Simulation summary

crystal & symmetry & case & theory & remark & result & measured \\
\hline
ScTi5N6 & C2/m & at 4 GPa & WC & - & density of states N(E) averaged over approximately E$_{F}$ ± 0.4 eV 0.378 states/eV per atom & - \\
Au$_{6}$CdBi & Pmm2 & - & PET-MAD-S 1.6 (machine-learned potential) & - & G$_{VRH}$ 13.41 GPa; Hill-averaged Young's modulus 38.68 GPa; ν$_{H}$ 0.442; v$_{L}$ (polycrystal) 2.832 km s⁻¹; v$_{t}$ (polycrystal) 0.914 km s⁻¹; Debye temperature from elastic constants 115.2 K & - \\
Na$_{6}$AsPS$_{8}$ & Pm & +2% strain along the [001] axis, no transverse cell relaxation & r2SCAN & doubtful & conduction-band effective mass 2.06 m_0 & - \\
BaAgBi & P6$_{3}$/mmc & - & r2SCAN & - & E$_{form}$ -0.79 eV atom⁻¹ & - \\
Ga$_{3}$PAsSb & P3m1 & +2% uniaxial deformation along [0001] & r2SCAN & - & strain energy per atom 3.834 meV atom⁻¹; uniaxial stress (tension positive) 2.618 GPa & - \\
PtAg$_{3}$ & I4/mmm & - & PBEsol & - & Debye temperature from elastic constants 240.7 K & - \\
TmCuGe & P6$_{3}$mc & - & HISS & - & calculated energy gap 0.00 eV & - \\
CdZrO$_{3}$ (cadmium zirconate) & R$\bar{3}$ & - & MACE-MPA-0 (machine-learned potential) & - & elastic constant C$_{44}$ 27.16 GPa; ν$_{H}$ 0.368; v$_{L}$ (polycrystal) 5.541 km s⁻¹; v$_{t}$ (polycrystal) 2.534 km s⁻¹; Debye temperature from elastic constants 353.8 K & - \\
TlAlF$_{6}$ & R$\bar{3}$ & - & PBEsol & - & bulk modulus B 32 GPa & - \\
MoS$_{2}$ (moly disulfide) & C2/m & - & rVV10 & - & volume per atom 18.6 Å3/atom & MoS2 (R3m): volume = 17.73 Å³/atom (diffraction) \\
MnPt3Co2 & Pmm2 & - & PBEsol & - & volume per atom 13.3 Å3/atom & - \\
MoMn3B4 & Pm & - & MGGAC & - & magnetic moment 0.91 μ_B/atom & - \\
CuFeBr$_{2}$I$_{2}$ & P1 & (001) in-plane biaxial strain of +1% & PBEsol & - & magnetic moment 0.00 μ_B/atom & - \\
NiCl$_{2}$ (nickelous chloride) & P2$_{1}$/c & with the lattice vectors of PdCl$_{2}$ & rVV10 & - & bulk modulus B 14 GPa & unstrained NiCl2 (R-3m): bulk modulus = 25.3 GPa \\
In$_{3}$Al$_{5}$N$_{7}$P & P3m1 & - & HSE06 & - & calculated energy gap 0.00 eV & - \\
MnAl$_{3}$ & P4$_{2}$/mnm & (001) in-plane biaxial strain of -0.8% & r2SCAN & - & magnetic moment 0.25 μ_B/atom & - \\